Computed values

TiWO5 [#6], at 7.5 GPa; MACE-MPA-0 (machine-learned potential); volume 11.9 Å3/atom
NaAuC2N2 [#148], -1% biaxial strain in the (0001) plane; r²SCAN; volume 16.9 Å3/atom
AlYO3 [P3m1], at 4.5 GPa; CHGNet 0.3.0 (machine-learned potential); volume 11.5 Å3/atom; vs lab value: AlYO3 (P63/mmc) at ambient pressure: volume = 12.34 Å³/atom (diffraction)
Ti4GeSi7 [#5], +1.5% uniaxial strain along [001]; GGA-PBEsol; volume 14.1 Å3/atom
Y2PtPdBi2 [#160]; SevenNet-0 (machine-learned potential); volume 25.6 Å3/atom
KTaO3 [Pm-3m]; GGA-PBE; volume 12.8 Å3/atom; vs lab value: volume = 12.69 Å³/atom (298 K, diffraction)
Ni2ReSn [Fm-3m]; SevenNet-l3i5 (machine-learned potential); volume 14.1 Å3/atom
sellaite (magnesium difluoride), +1.6% uniaxial strain along [110]; PET-OMAD-S (machine-learned potential); volume 11.1 Å3/atom; vs lab value: unstrained MgF2 (P42/mnm): volume = 10.87 Å³/atom (diffraction)
tantalum dioxide fluoride [#123], -1.5% uniaxial strain along [110]; PET-OMAD-S (machine-learned potential); volume 15.1 Å3/atom
rock salt hafnium(III) nitride; LAK; volume 11.8 Å3/atom; vs lab value: volume = 11.53 Å³/atom (diffraction)
MgZnO2 [#166], -1.6% biaxial strain in the (0001) plane; DFT-LDA; volume 9.2 Å3/atom
GaAlBN3 [#156]; DFT-LDA; volume 9.1 Å3/atom
Hf3Si3N8 [#6]; GGA-PBE; volume 13.6 Å3/atom
ScAlTe2H2 [#25]; SevenNet-l3i5 (machine-learned potential); volume 18.8 Å3/atom
Pb6O [#163]; GGA-PBEsol; volume 26.4 Å3/atom
Ba2SrZr3O9 [#65]; MACE-MPA-0+D3(BJ) (machine-learned potential); volume 15.0 Å3/atom
Li3Fe3TeO8 [R-3m], +0.8% uniaxial strain along [0001]; GGA-PBEsol; volume 10.4 Å3/atom
HfCuAl [#216]; GGA-PBEsol; volume 17.3 Å3/atom
TaNbTiVO8 [#8]; MACE-MPA-0 (machine-learned potential); volume 13.5 Å3/atom
C14 YOs2 [P63/mmc], -1.5% biaxial strain in the (0001) plane; DFT-LDA; volume 17.1 Å3/atom
TiW2 [#69]; GGA-PBE; volume 16.1 Å3/atom
chlorargyrite (silver monochloride), +1.5% biaxial strain in the (110) plane; GGA-PBE; volume 22.2 Å3/atom; vs lab value: unstrained AgCl (Fm-3m): volume = 21.33 Å³/atom (diffraction)
K2AuF4 [#12], started as P2/c; GGA-PBE; volume 18.5 Å3/atom
Cd2SeTe [R-3m], +2.4% uniaxial strain along [0001]; PET-OMAD-S (machine-learned potential); volume 24.8 Å3/atom